| Formula | Symmetry | Case | Functional | Remark | Result | measured |
|---|---|---|---|---|---|---|
| BiSiTe3 | - | neutral Si vacancy in a sheet, 30-atom cell, chemical potentials of the pure elements | MACE-MPA-0+D3(BJ) (machine-learned potential) | - | formation enthalpy 1.44 eV | - |
| Cs2FeH6Na(11-20) surface | No. 164 | film thickness 6.2 Å | HSE06 | - | E_vac − E_VBM 3.43 eV | - |
| Au2AgAlTe4 | I-42m | neutral Au-on-Te antisite, 32-atom cell, from the pure elements | MACE-MPA-0 (machine-learned potential) | - | formation enthalpy 1.03 eV | - |
| Co2Pt3 | No. 139 | substitutional Mn impurity at the Co site, 1-in-10 replacement | r2SCAN | - | near-Fermi-level density of states (DOS, window half-width ≈ 0.4 eV) 0.765 states/eV per atom; electron spin polarization in an energy window around EF -49.66 %; total spin moment ms of the cell 27.61 μ_B; largest local spin magnetic moment μ_spin 3.808 μ_B | - |
| Ge6Se3SnTe4 | No. 8 | neutral Ge vacancy (site 4 of 6), 42-atom cell, chemical potentials of the pure elements | HSE06 | doubtful: it includes the strain energy of another functional's geometry | formation enthalpy 0.47 eV | - |
| Au2SnSb2 | R-3m | neutral Sn vacancy, 35-atom cell, from the pure elements | PBEsol | - | formation enthalpy 1.48 eV | - |
| Ga2O7Ti2 | No. 14 | neutral O vacancy (site 1 of 4), 44-atom cell, chemical potentials of the pure elements | PBEsol | - | formation enthalpy 5.51 eV | - |
| AgS2 | No. 69 | substitutional Cd impurity at the Ag site, 1-in-10 replacement | rVV10 | - | substitutional energy -0.22 eV | - |
| kesterite Cu2Se4SnZn | - | substitutional Sc impurity at the Cu site (site 1 of 2), 1-in-10 replacement | HSE06 | doubtful | calculated largest gap near EF 0.569 eV | undoped Cu2Se4SnZn (tetragonal (kesterite or stannite), I-4): band gap 0.93 eV (300 K, spectroscopic ellipsometry) |
| Al6AsNP4 | No. 6 | neutral antisite N on the P sublattice (site 1 of 4), 24-atom cell, chemical potentials of the pure elements | LDA | doubtful: it includes the strain energy of another functional's geometry | formation enthalpy -0.15 eV | - |
| CuNb2O6(100) surface | No. 2 | film thickness 7.3 Å | r2SCAN | not the ground state | E_vac − E_VBM 6.35 eV | - |
| Sc2Te3 | R-3c | - | SevenNet-l3i5+D3(BJ) (machine-learned potential) | - | bulk modulus 49 GPa | - |
| GeIr2LaSi | No. 107 | - | PBEsol | - | formation energy per atom -0.94 eV atom⁻¹ | - |
| GaScY | No. 129 | - | HSEsol | - | calculated band gap 0.00 eV | - |
| Cd2HgS3(11-20) surface | No. 156 | film thickness 4.1 Å | PBEsol | - | surface formation energy 0.30 J/m² | - |
| Hf2ZrS4Se2 | - | Nb substituting for Zr in a sheet, 1 in 4 | r2SCAN | - | lattice parameter a 6.386 Å; length of lattice vector b 11.05 Å; separation of the outermost nuclei along the surface normal 3.242 Å; mean dopant-site bond length (CN = 6) 2.557 Å; relative change in area per atom -0.965 % | - |
| BMn(001) surface | No. 63 | film thickness 4.4 Å | r2SCAN | - | E_vac − EF 4.56 eV | - |
| Ag8Sc(110) surface | No. 139 | film thickness 12.2 Å | HSEsol | - | calculated band gap 0.00 eV | - |
| SbSe2 | No. 166 | - | r2SCAN-L | - | calculated band gap 0.00 eV | - |
| FeGa4IrY2 | No. 38 | neutral antisite Fe on the Ga sublattice (next to 1 Fe, 1 Ga and 2 Ir), 32-atom cell, chemical potentials of the pure elements | r2SCAN | not the ground state | formation enthalpy 1.23 eV | - |
| S2Te | No. 5 | 2D sheet, 2-layer stack | TASK | - | E_vac − E_VBM 5.77 eV | - |
| ilmenite-type NiO3Ti | - | - | LDA | not the ground state | largest local spin magnetic moment μ_spin 1.495 μ_B | ordered moment 2.2 μB (trigonal, for Ni, 4.2 K) |
| Mg5Zn | P4/mmm | - | PBEsol | - | near-Fermi-level density of states (DOS, window half-width ≈ 0.2 eV) 0.420 states/eV per atom | - |
| As4PbSiZn2 | No. 42 | - | r2SCAN | - | atomic volume 23.9 A^3/atom | - |
| Ba2IrAgN | P4/mmm | neutral N vacancy, 30-atom cell | HSE03 | - | near-Fermi-level density of states (DOS, window half-width ≈ 0.4 eV) 0.407 states/eV per atom | - |
| PtRu(110) surface | No. 123 | film thickness 11.4 Å | PBEsol | - | E_vac − EF 5.38 eV | - |
| Ga2Ru2Sc | No. 127 | neutral antisite Sc on the Ru sublattice, 30-site supercell | LDA | - | near-Fermi-level density of states (DOS, window half-width ≈ 0.4 eV) 0.542 states/eV per atom | - |
| ordered In0.75Al0.25As(11-20) surface | No. 156 | film thickness 8.4 Å | LDA | - | electron affinity 4.10 eV | - |
| Ba2Rh | P-3m1 | - | LDA | - | formation energy per atom -0.11 eV atom⁻¹ | - |
| Fe2Ni3Pt4 | No. 42 | - | MS-B86bl | - | magnetic moment per atom 1.12 μB per atom | - |
| AgHg2InS4 | No. 8 | substitutional Al impurity at the Hg site (site 1 of 2), 1-in-8 replacement | r2SCAN | - | lattice parameter a 15.29 Å; length of lattice vector b 4.128 Å; cell length c 7.190 Å; mean dopant-site bond length (CN = 4) 2.300 Å; change in average atomic volume -0.792 % | - |
| Ag3Ca4Ge | No. 166 | neutral Ag vacancy (next to 6 Ag and 8 Ca), 32-atom cell, chemical potentials of the pure elements | r2SCAN+SOC | - | formation enthalpy 0.70 eV | - |